Computed values

| Formula | Space group | Case | Method | Result | measured |
|---|---|---|---|---|---|
| Au2Sr3 | R-3 | - | r²SCAN+rVV10 | crystal elongation from the Wulff construction 1.08; flatness of the Wulff construction 1; area fraction of the dominant facet family in the Wulff shape 33 %; average surface energy γ_avg of the Wulff particle 0.623 J m⁻²; E_f of a 5 nm nanoparticle -0.501 eV atom⁻¹; particle sphericity from the Wulff construction 0.96 | - |
| Y4Ge3(321) | I-43d | - | r2SCAN | E_surf 1.30 J m⁻² | - |
| La2Ti2SiO9 | C2/m | - | r2SCAN | density ρ 5.18 g/cm^3; ΔE vs. competing phases -6 meV/atom; E_coh 6.91 eV atom⁻¹ | - |
| In3Pt2 | P-3m1 | - | r²SCAN+rVV10 | bulk modulus B0 135 GPa | - |
| ZnCsPO4(110) | Pna21 | - | r²SCAN+rVV10 | E_surf 0.59 J m⁻² | - |
| InAsO3 | Pnma | - | a fit to the RPA's screening (on r²SCAN's bands) | range-separation parameter of the model dielectric function 1.40 Å⁻¹ | - |
| Co2NiSi2 | Pmma | - | r2SCAN | density ρ 6.85 g/cm^3; ΔE vs. competing phases 87 meV/atom; E_coh 5.03 eV atom⁻¹; DOS at the Fermi level 0.43 per eV per atom | - |
| InAuCa | Pnma | V(Au)^{0} | r2SCAN | M_tot(with vacancy) − M_tot(pristine) 0.00 μB | - |
| beta-As2Te3 | - | - | r²SCAN+D4 | G 21 GPa; E-modulus 51 GPa | - |
| Ca2MoO4 | Pbca | - | r²SCAN+U | maximum on-site magnetic moment 1.06 μB; magnetization 0.00 T; FM stabilisation energy against the most favourable competing order -43 meV per magnetic atom | - |
| Ta18WGe11 | C2 | (20-1) surface | r2SCAN | E_surf 1.70 J m⁻² | - |
| Sn4LiSe5 | I4/m | - | r²SCAN+rVV10 | density ρ 5.82 g/cm^3; ΔE vs. competing phases 30 meV/atom; E_coh 3.49 eV atom⁻¹; DOS at the Fermi level 0.32 per eV per atom | - |
| Ti2N | P-3m1 | no spin | r²SCAN+rVV10 | V/N 12.3 A^3/atom | Ti2N (I41/amd): volume 12.58 Å³/atom (diffraction) |
| LiGe3AsTe5 | Cm | (101) surface | r²SCAN+rVV10 | E_surf 0.38 J m⁻² | - |
| CrCuO4 | Cmcm | - | HSE06 | V/N 12.2 A^3/atom | - |
| CaMg6Ga2 | P4/mmm | (112) surface | RPBE | RPBE ΔE_ads(*H) -0.17 eV | - |
| Zn5Cu2Rh | I4/mmm | - | r²SCAN+rVV10 | bulk modulus B0 149 GPa | - |
| InBa2SbTe5 | Pnma | - | r²SCANh | magnetic moment per atom 0.00 μ_B/atom | - |
| GaNi4La2Si3 | P4mm | - | r2SCAN | V/N 16.6 A^3/atom | - |
| AlSiS | R-3m | - | HSE06 | calculated min. direct gap 2.16 eV | - |
| In2Co3O8 | C2/m | V(O)^{0}, O-rich | r2SCAN | formation enthalpy 3.00 eV | - |
| Ir2BaO6 | P-31m | - | r2SCAN | magnetic moment per atom 0.00 μ_B/atom | - |
| KGeON(010) | Pca21 | - | r2SCAN | ionisation energy 3.15 eV | - |
| AlTmS3 | Ama2 | - | HSE06+D3 | ΔHf -1.76 eV atom⁻¹ | - |